Computed values

With PBE, we obtain for iron orthovanadate (FeVO4) [Cmmm, no. 65] a magnetic moment per atom of 0.2 μB/atom.
Calculations on barium cuprate (BaCuO2) [Cmcm, no. 63] with r2SCAN+rVV10 (remark: doubtful: it includes the strain energy of another functional's geometry) yield a formation energy per atom of -1.9 eV per atom.
With SevenNet-0 (machine-learned potential), we obtain for marcasite-type RuAs2 [Pnnm] (+1% uniaxial strain along [010]) a cell volume per atom of 17 Å³ per atom. Experimentally, unstrained RuAs2 (Pnnm) has a volume of 16.61 Å³/atom (diffraction).
Calculations on silver metaantimonate (AgSbO3) [Pm-3m, no. 221] with PBEsol yield a density ρ of 7.536 g/cc, an avg. NN distance rNN of 2.133 Å, a cell parameter a of 3.940 Å and an average distance from the Sb site to its 6 nearest neighbors of 1.970 Å.
With LDA, we obtain for SnZrO3 [Pm-3m, no. 221] (with the lattice vectors of PbZrO3) a conduction-band effective mass of 0.24 m0.
With PET-OMAD-S (machine-learned potential), we obtain for ordered Ga0.25Al0.75As0.25Sb0.75 [Cm, no. 8] ((100) plane strained biaxially by -1%) a strain-induced change in total energy of 2.028 meV per atom and a mean biaxial stress (tension positive) of -1.195 GPa.
Calculations on ordered Cd0.5Zn0.5Te [P3m1, no. 156] ((0001)-plane biaxial strain: +1%, cell clamped out of plane) with PBE yield a minimum optical phonon frequency ω_min at the Γ point (imaginary modes negative) of 34.79 cm^-1.
With PBEsol, we obtain for CsCl-type cobalt monosilicide a density ρ of 6.926 g/cc, an avg. NN distance rNN of 2.384 Å, a cell parameter a of 2.753 Å and a shortest interatomic distance involving Co of 2.384 Å. Experiment gives CoSi (P213) a density of 6.56 g/cm³ (300 K).
Calculations on Cd2HgZn3S6 [P3m1, no. 156] with PBE+D3(BJ) yield a conduction-band effective mass of 0.13 m0.
With PBEsol, we obtain for a two-dimensional (2D) nanosheet of ordered InSe0.5S0.5 (in-plane uniaxial ε = +4%, ⊥ shortest lattice translation, other dimensions kept constant) a conduction-band effective mass of 0.19 m0.
With r2SCAN, we obtain for ScCu3Se3 [R-3, no. 148] (10 GPa) a cell parameter a of 6.566 Å, a c-axis length of 18.65 Å, a density ρ of 6.758 g/cc, an avg. NN distance rNN of 2.403 Å, a d_min(Se–first shell) of 2.361 Å and a longest Se bond length in the first coordination shell of 2.663 Å. Measurements on ScCu3Se3 (trigonal, Cu2Gd2/3Se2 type) at ambient pressure find a density of 6.34 g/cm³ (X-ray).
With WC+SOC, we obtain for NbCrCN [P3m1, no. 156] a density of electronic states g(E) within roughly 0.2 eV on either side of the Fermi level of 0.239 states/eV per atom and an average vF of 2.575 10⁵ m/s.
With SevenNet-0 (machine-learned potential), we obtain for CsInPb2F6 [R3, no. 146] a formation energy per atom of -2.3 eV per atom.
Calculations on pre-perovskite PbTiO3 [I4/m] (+1% uniaxial strain along [001]) with PBE yield a cell parameter a of 12.64 Å, a c-axis length of 3.832 Å, a density ρ of 6.579 g/cc, an avg. NN distance rNN of 1.930 Å, a d_min(Ti–first shell) of 1.776 Å and a longest Ti bond length in the first coordination shell of 1.978 Å. When unstrained PbTiO3 (P4mm) is measured, the density is 7.9 g/cm³ (single crystal). When unstrained PbTiO3 (I4/m) is measured, a = 12.385, c = 3.82 Å (293 K, diffraction).
Calculations on InOH [Fddd] (on the lattice of InOF) with PBE yield a calculated lowest direct bandgap of 2.259 eV.
With LDA, we obtain for ordered Si0.5Ge0.25Sn0.25 [Pmma, no. 51] (-0.8% strain applied along the [100] axis) a cell volume per atom of 23 Å³ per atom.